{"formula": "ordered Mg0.8Zn0.2Ag", "case": "slab cut parallel to the (110) plane, about 9 Å thick, with In for the outermost Mg", "xc": "GGA-PBEsol", "work function [eV]": 4.48}
{"formula": "orthorhombic ordered Ga0.75Al0.25P0.75As0.25(010) slab", "sg": "Pmm2, No. 25", "case": "9.7 Å film", "xc": "r²SCAN", "ionization potential [eV]": 5.52}
{"formula": "hexagonal Hf2TlC(10-10) slab", "sg": "P6_3/mmc, No. 194", "case": "14.3 Å film", "xc": "HSE06", "work function [eV]": 3.61}
{"formula": "Cu2MnGeS4", "sg": "I-42m", "case": "Hg substituting for Cu, 1 in 8", "xc": "optPBE-vdW", "remark": "doubtful: it includes the strain energy of another functional's geometry", "substitution energy [eV]": 1.28}
{"formula": "monoclinic In7P3AsSb3", "sg": "Cm, No. 8", "case": "neutral phosphorus-on-indium antisite (PIn) (site 6 of 7), 42-atom cell, from the pure elements", "xc": "PBEsol+D3(BJ)", "remark": "doubtful: it includes the strain energy of another functional's geometry", "formation energy [eV]": 2.20}
{"formula": "CaCl2", "case": "slab cut parallel to the (101) plane, about 14 Å thick, with F for the outermost Cl", "xc": "r²SCAN", "ionization potential [eV]": 6.21}
{"formula": "tetragonal RuPtNiAl3(110) slab", "sg": "P4mm, No. 99", "case": "8.6 Å film", "xc": "HISS", "remark": "doubtful", "work function [eV]": 4.99}
{"formula": "tetragonal Cs2GeBr5I", "sg": "I4mm, No. 107", "xc": "LDA", "hole mass (harmonic mean over directions) [m_e]": 0.879}
{"formula": "tetragonal Zr4Zn3Al", "sg": "P4/mmm, No. 123", "case": "neutral interstitial boron (B(i)), 32-atom cell, from the pure elements", "xc": "GGA-PBEsol", "formation energy [eV]": 0.28}
{"formula": "trigonal Hf3SSe3Te2", "sg": "P3m1, No. 156", "case": "neutral tellurium vacancy defect (VTe) (site 1 of 2), 36-atom cell", "xc": "r2SCAN+D3(BJ)", "mean outward shift of the defect site's first shell of neighbours [Å]": -0.029, "largest shift of a host atom [Å]": 0.055}
{"formula": "orthorhombic Ir2NiCu2Al3", "sg": "Cmm2, No. 35", "case": "neutral copper vacancy defect (VCu), 32-atom cell", "xc": "TM", "density of states within about 0.4 eV of the Fermi level [states/eV per atom]": 0.519}
{"formula": "orthorhombic TiGeTe4", "sg": "Cmc2_1, No. 36", "case": "isolated sheet, 1 layer", "xc": "rVV10", "electron affinity [eV]": 4.33}
{"formula": "triclinic Ca2Zn2As3", "sg": "P-1, No. 2", "case": "neutral arsenic-on-calcium antisite (AsCa) (10-fold site), 28-atom cell, from the pure elements", "xc": "GGA-PBEsol", "formation energy [eV]": 3.91}
{"formula": "MgO", "sg": "Fm-3m", "case": "Nb substituting for Mg, 6.25% Nb", "xc": "AM05", "net spin moment of the cell [μB]": 3, "largest spin moment on one atom [μB]": 2.206}
{"formula": "rhombohedral KLaS2(11-20) slab", "sg": "R-3m, No. 166", "case": "10.6 Å film", "xc": "GGA-PBEsol", "calculated band gap [eV]": 2.17, "expt.": "KLaS2 (R-3m): band gap = 3.82 eV (doped, band edge in photoluminescence excitation)"}
{"formula": "monoclinic Ba4Sr2Ca3(010) slab", "sg": "C2/m, No. 12", "case": "4.7 Å film", "xc": "GGA-PBEsol", "remark": "doubtful", "density of states within about 0.2 eV of the Fermi level [states/eV per atom]": 2.075}
{"formula": "hexagonal Mo2Ga2C", "sg": "P6_3/mmc, No. 194", "xc": "GGA-PBEsol", "density of states within about 0.4 eV of the Fermi level [states/eV per atom]": 0.406, "shear modulus (Hill average) [GPa]": 92.24, "Young's modulus (Hill average) [GPa]": 234.2, "elastic constant C11 [GPa]": 270.4, "elastic constant C12 [GPa]": 77.36, "elastic constant C13 [GPa]": 122.8}
{"formula": "rhombohedral Mg2CdHg4Te7", "sg": "R3m, No. 160", "case": "neutral mercury vacancy defect (VHg) (site 4 of 4), 42-atom cell, from the pure elements", "xc": "r2SCAN+SOC", "remark": "doubtful: it includes the strain energy of another functional's geometry", "formation energy [eV]": 1.85}
{"formula": "trigonal Si6Ge5C", "sg": "P31m, No. 157", "xc": "r²SCAN", "transverse speed of sound in a polycrystal [km/s]": 4.316, "elastic Debye temperature [K]": 531.8}
{"formula": "tetragonal MoPt4(110) slab", "sg": "I4/mmm, No. 139", "case": "7.7 Å film", "xc": "r²SCAN", "work function [eV]": 5.15}
{"formula": "MgAg2TiS4", "sg": "I-4", "xc": "AM05", "hole mass (harmonic mean over directions) [m_e]": 1.039, "elastic constant C11 [GPa]": 72.66, "elastic constant C12 [GPa]": 56.77, "elastic constant C13 [GPa]": 56.69, "elastic constant C33 [GPa]": 69.57}
{"formula": "CaGa2As2O7", "sg": "R32", "xc": "DD-r2SCANH", "calculated widest gap near the Fermi level [eV]": 6.798, "calculated gap between filled and empty levels [eV]": 6.798}
{"formula": "monoclinic Hg3Zn3SeTe5", "sg": "Pm, No. 6", "xc": "r2SCAN0", "calculated widest gap near the Fermi level [eV]": 1.507, "calculated gap between filled and empty levels [eV]": 1.507}
{"formula": "tetragonal ReGaSi", "sg": "P4/nmm, No. 129", "case": "aluminum substitutional on gallium (AlGa), 1 in 16", "xc": "HSE12", "calculated widest gap near the Fermi level [eV]": 0.926, "calculated gap between filled and empty levels [eV]": 0.926}